{"formula": "lithium manganese dioxide", "sg": "P-1", "xc": "r²SCAN+U+rVV10", "enthalpy of formation [eV atom⁻¹]": -2.07, "observed": "LiMnO2 (Pmmn): formation enthalpy -839.4 kJ/mol (powder, 300 K)"}
{"formula": "gadolinium oxide fluoride", "sg": "Pnma", "xc": "hybrid DFT (HSE06)", "enthalpy of formation [eV atom⁻¹]": -3.89, "observed": "GdOF (R-3m): formation enthalpy -1201 kJ/mol (powder, 298 K, oxide melt drop solution calorimetry)"}
{"formula": "Na2BaMg2Ge2", "sg": "R-3m", "xc": "DFT (PBE)", "enthalpy of formation [eV atom⁻¹]": -0.25}
{"formula": "Ca5B3CN5", "sg": "I4mm", "xc": "r²SCAN+rVV10", "enthalpy of formation [eV atom⁻¹]": -1.21}
{"formula": "MnTc2O8", "sg": "C2/c", "xc": "DFT (r2SCAN)", "enthalpy of formation [eV atom⁻¹]": -1.63}
{"formula": "CsBi(SO4)2", "sg": "P-3", "xc": "DFT (r2SCAN)", "enthalpy of formation [eV atom⁻¹]": -1.66}
{"formula": "Ta4BP", "sg": "I422", "xc": "DFT (r2SCAN)", "enthalpy of formation [eV atom⁻¹]": -0.65}
{"formula": "K2Fe(SO4)F2", "sg": "P-1", "xc": "r²SCAN+U", "enthalpy of formation [eV atom⁻¹]": -2.21}